When Ba3Ti2PbO9 (space group Cmmm) is calculated with r2SCAN+rVV10, the effective mass of electrons is 0.47 m0.
We ran LDA (VWN) on CdNiPt2 (space group C2/m) (+1% biaxial strain in (010), no Poisson relaxation) and found that its DOS near EF (about ±0.2 eV) is 0.979 states/eV per atom and its mean carrier speed at the Fermi energy is 3.359 10⁵ m/s.
When BSbO4 (space group P3121) is calculated with HSE06@PBE, the calculated energy gap is 4.34 eV.
We ran DFT-LDA on MnVB4 (space group Pmmm) ((100) biaxial strain, ε = +2.4%) and found that its magnetic moment is 0.26 μ_B/atom.
When Al4P2AsSb (space group Pmm2) (under an applied pressure of 1.5 GPa) is calculated with DFT (PBE), the a-axis lattice constant is 4.026 Å, the b is 8.062 Å, the c lattice constant is 5.698 Å, the D_calc is 3.291 g/cm^3 and the mean NN distance is 2.436 Å.
We ran DFT (PBE) on NbSiC2 (space group P3m1) (-0.75% [1-100] uniaxial strain) and found that its DOS near EF (about ±0.4 eV) is 0.414 states/eV per atom.
When NbGaSn2O6 (space group P4/mmm) is calculated with DFT (PBE), the calculated energy gap is 0.93 eV.
We ran PBE+D3(BJ) on SnCdSb2 (space group I-42d) and found that its V/N is 34.6 A^3/atom.
We ran DFT (PBEsol) on NbTaY3La3O14 (space group P1) ((001) biaxial strain, ε = +1.6%) and found that its longest O bond length in the first coordination shell is 2.472 Å and its εzz (z normal to the (001) plane) is -0.897 %.
When Ga3InSe4 (space group P3m1) (+1.5% [11-20] uniaxial strain) is calculated with GW (G₀W₀@PBE), the calculated energy gap is 1.15 eV.
When IrVSi (space group F-43m) is calculated with DFT-LDA, the ΔEf is -0.60 eV per atom.
We ran r2SCAN meta-GGA on SnGeSi2O8 (space group Immm) (-2% [100] uniaxial strain) and found that its longest Ge bond length in the first coordination shell is 2.012 Å and its average lateral strain is 0.640 %.
When CsGeBrI2 (space group Cm) is calculated with DFT (PBEsol), the a-axis lattice constant is 8.458 Å, the b is 8.275 Å, the c lattice constant is 5.608 Å, the D_calc is 4.565 g/cm^3, the mean NN distance is 2.934 Å and the lattice angle β of the conventional cell is 91.54 deg.
When α-Si3N4 (+2.4% [11-20] uniaxial strain) is calculated with DFT (PBE) (remark: doubtful), the hole eff. mass (directional harmonic avg.) is 1.382 m0.
When SnCdSeTe (space group R3m) is calculated with DFT-LDA, the min. optical phonon freq. at Γ (imag. as negative) is 68.61 cm⁻¹.
When BiTaK2O6 (space group P4/mmm) is calculated with DFT (PBE) (remark: without LO-TO splitting), the ω_max(Γ) is 654 cm⁻¹.
We ran GLLB-SC on TiSnS2Se2 (space group P3m1) and found that its effective mass of electrons is 0.70 m0.
When Zn4CdSe5 (space group I-4m2) is calculated with Stillinger-Weber (force field), the V/N is 23.7 A^3/atom.
We ran SevenNet-0 (machine-learned potential) on tetragonal rutile VO2 ((100) biaxial strain, ε = -1.6%) and found that its ΔE vs. the undeformed cell is 3.950 meV atom⁻¹ and its mean biaxial stress (tension positive) is -2.606 GPa.
We ran HSEsol on NbTaLi2O6 (space group C2/m) (remark: doubtful: it includes the strain energy of another functional's geometry) and found that its energy relative to the C2 ordering is -0.563 meV atom⁻¹.
When Co3IrSi4 (space group R3) (+1% [0001] uniaxial strain) is calculated with GFN1-xTB (tight binding), the V/N is 12.4 A^3/atom.
When Al3As2Sb (space group I-4m2) (+1.5% uniaxial strain along [001], other dimensions held) is calculated with DFT (PBE), the calculated min. direct gap is 1.013 eV.
When W2SSe2Te (space group P3m1) (P3m1 order with 5% unlike pairs) is calculated with r2SCAN+D3(BJ), the E_rel (reference: P3m1 ordering, 0% unlike pairs) is 0.762 meV atom⁻¹.
We ran HSE06 hybrid DFT on Sn2GeSiO8 (space group P2/m) and found that its calculated energy gap is 3.30 eV.
We ran WC on Cu3Co3OsNb (space group P-4m2) and found that its DOS near EF (about ±0.2 eV) is 1.112 states/eV per atom, its spin polarization near EF is -15.03 % and its maximum spin magnetic moment on a single atom is 0.856 μB.
When ZnMgO2 (space group P3m1) ((0001) biaxial strain, ε = +1.5%) is calculated with rigid-ion Morse (force field), the V/N is 11.9 A^3/atom.
When SnGeS3Se (space group P1) is calculated with SevenNet-l3i5 (machine-learned potential) (remark: without LO-TO splitting), the ω_max(Γ) is 359 cm⁻¹.
When Ru4Ge3Si (space group R3) ((0001) biaxial strain, ε = -0.75%) is calculated with HSE06@PBE (remark: doubtful: the k-points may have missed a band edge, or a crossing of bands), the calculated min. direct gap is 0.416 eV.
We ran r2SCAN meta-GGA on InGe2NbO6 (space group P4/mmm) (remark: doubtful: it includes the strain energy of another functional's geometry) and found that its ΔEf is -1.42 eV per atom.
When CePt2Si2 (space group P4/nmm) is calculated with DFT (PBE), the DOS near EF (about ±0.2 eV) is 1.082 states/eV per atom.
We ran DFT (PBE) on a two-dimensional structure of C and found that its vacuum work function is 4.25 eV.
When MnRb2S2 (space group Ibam) is calculated with DFT (PBE), the D_calc is 3.163 g/cm^3, the mean NN distance is 2.819 Å, the a-axis lattice constant is 7.136 Å, the b is 13.29 Å, the c lattice constant is 6.422 Å and the ⟨d⟩ from the S site to its 2 NNs is 2.449 Å. Measurements on it find a = 7.119, b = 13.14, c = 6.295 Å (diffraction, on the paper's own axes).